* (11-20)-oriented hexagonal InTi surface (P-6m2), film 9.3 angstroms in thickness: DFT (PBEsol) DOS within ~0.2 eV of E_F 1.265 states/eV per atom, spin polarisation in the vicinity of the Fermi level 9.46 %, largest local magnetic moment (spin contribution) 0.361 μB
* (010)-oriented orthorhombic NbP3Ta2 surface (Amm2), film 9.9 angstroms in thickness: r2SCAN meta-GGA (remark: doubtful: the cells may differ in a second way, such as a distortion that only some of them made, so their differences needn't come from the stated change) DOS within ~0.2 eV of E_F 0.465 states/eV per atom
* (100)-oriented monoclinic Fe2Ni3 surface (C2/m), film 10.8 angstroms in thickness: DFT (PBEsol) DOS within ~0.2 eV of E_F 1.065 states/eV per atom, spin polarisation in the vicinity of the Fermi level -69.95 %, largest local magnetic moment (spin contribution) 2.870 μB
* CoCu2 (C2/m): DFT (PBEsol) DOS within ~0.2 eV of E_F 0.946 states/eV per atom, spin polarisation in the vicinity of the Fermi level -63.08 %, largest local magnetic moment (spin contribution) 1.514 μB
* (010)-oriented orthorhombic Fe3Ni surface (Cmmm), film 3.9 angstroms in thickness: DFT (PBEsol) DOS within ~0.2 eV of E_F 1.208 states/eV per atom, spin polarisation in the vicinity of the Fermi level -65.42 %, largest local magnetic moment (spin contribution) 2.724 μB
* HfIr3 (Pm-3m): DFT (PBEsol) DOS within ~0.2 eV of E_F 0.674 states/eV per atom, average Fermi velocity 5.089 10⁵ m/s
* (10-10)-oriented hexagonal GeMnPd surface (P-62m), film 4.1 angstroms in thickness: DFT (PBEsol) DOS within ~0.2 eV of E_F 0.568 states/eV per atom, spin polarisation in the vicinity of the Fermi level -33.42 %, largest local magnetic moment (spin contribution) 3.755 μB
* monoclinic HfTaTe4 (P2/m), two-dimensional crystal, 1-layer slab: PBE+D3(BJ) DOS within ~0.2 eV of E_F 0.527 states/eV per atom
* HfZrSi2 (Pmc21), (010) surface, 15.7 Å film: DFT-LDA DOS within ~0.2 eV of E_F 0.575 states/eV per atom
* MnSn2 (I4/mcm): DFT (PBEsol) DOS within ~0.2 eV of E_F 0.532 states/eV per atom, spin polarisation in the vicinity of the Fermi level -32.88 %, largest local magnetic moment (spin contribution) 2.148 μB [measured: ordered moment 2.33 μB (for Mn, neutron diffraction)]
* trigonal CuGaS2 (copper gallium sulfide) (P3m1): DFT-LDA DOS within ~0.2 eV of E_F 0.086 states/eV per atom
* monoclinic NbSe4W (Cm), two-dimensional crystal, 2L: vdW-DF-cx DOS within ~0.2 eV of E_F 0.546 states/eV per atom
* (100)-oriented orthorhombic BCoRe surface (Pnma), film 11.1 angstroms in thickness: DFT (PBEsol) DOS within ~0.2 eV of E_F 0.781 states/eV per atom
* PdSbTe (P213), (001) surface, 13.3 Å film: DFT-LDA DOS within ~0.2 eV of E_F 0.456 states/eV per atom
* GeO2 (germanium dioxide), (100)-cut slab, thickness of about 11 Å, with substitution of the outermost O by Te: DFT (PBE) DOS within ~0.2 eV of E_F 0.216 states/eV per atom
* Au2Pd, (001)-cut slab, thickness of about 12 Å, with substitution of the outermost Au by Ag: r2SCAN+SOC DOS within ~0.2 eV of E_F 0.373 states/eV per atom
* orthorhombic CoB (cobalt monoboride) (Pnma), (001) face, film 7.8 angstroms in thickness: DFT (PBEsol) DOS within ~0.2 eV of E_F 0.733 states/eV per atom
* (110)-oriented Heusler AlMn2V surface (Fm-3m), film 8.2 angstroms in thickness: r2SCAN+rVV10 (remark: doubtful) DOS within ~0.2 eV of E_F 0.545 states/eV per atom, spin polarisation in the vicinity of the Fermi level -7.07 %, largest local magnetic moment (spin contribution) 3.326 μB
* (10-10)-oriented hexagonal CoRe3 surface (P63/mmc), film 4.6 angstroms in thickness: DFT-LDA DOS within ~0.2 eV of E_F 1.109 states/eV per atom
* Mn3Ir (P63/mmc), (10-10) surface, 13.3 Å film: revPBE (remark: doubtful) DOS within ~0.2 eV of E_F 0.982 states/eV per atom
* WMo2, (010) film, about 9 Å thick ({110} on the underlying cubic axes): r2SCAN meta-GGA DOS within ~0.2 eV of E_F 0.827 states/eV per atom
* (100)-oriented monoclinic Mo6Ti surface (C2/m), film 8.9 angstroms in thickness: DFT (PBEsol) DOS within ~0.2 eV of E_F 0.736 states/eV per atom
* (010)-oriented orthorhombic AuCuSn2 surface (Pnnm), film 10.9 angstroms in thickness: rev-vdW-DF2 DOS within ~0.2 eV of E_F 0.428 states/eV per atom
* (110)-oriented tetragonal CNTi2 surface (P4/mmm), film 6.4 angstroms in thickness: DFT (PBE) DOS within ~0.2 eV of E_F 0.320 states/eV per atom